Na2O (Fm-3m); HSE06; calculated E$_{g}$^dir 3.42 eV
wurtz-stannite GaCd$_{2}$AgS$_{4}$, at the r²SCAN equilibrium geometry; G0W0 from r2SCAN; calculated E$_{g}$^dir 2.41 eV; vs measured: band gap 2.15 eV (300 K)
gallium antimonide (GaSb), r2SCAN+rVV10 optimized structure; DD-r2SCANH with spin-orbit coupling; calculated E$_{g}$^dir 0.57 eV; vs measured: band gap 0.7 eV (ZnS type, 298 K)
CsCl-type cesium auride (Pm-3m); SCAN; calculated E$_{g}$^dir 2.11 eV
vacancy-ordered double perovskite rubidium hexabromotellurate, r2SCAN+rVV10 optimized structure; LC-ωPBE; calculated E$_{g}$^dir 6.91 eV
thallium cadmium iodide (Tl$_{4}$CdI$_{6}$) (P4/mnc); PBEsol; calculated E$_{g}$^dir 1.79 eV; vs measured: band gap 2.8 eV (direct)
alpha-strontium metasilicate (C2/c); r2SCANh; calculated E$_{g}$^dir 6.27 eV
YMnO3 (P63cm), on the r2SCAN+U structure; CAM-B3LYP; calculated E$_{g}$^dir 5.88 eV; vs measured: optical gap 1.35 eV (powder, absorption edge)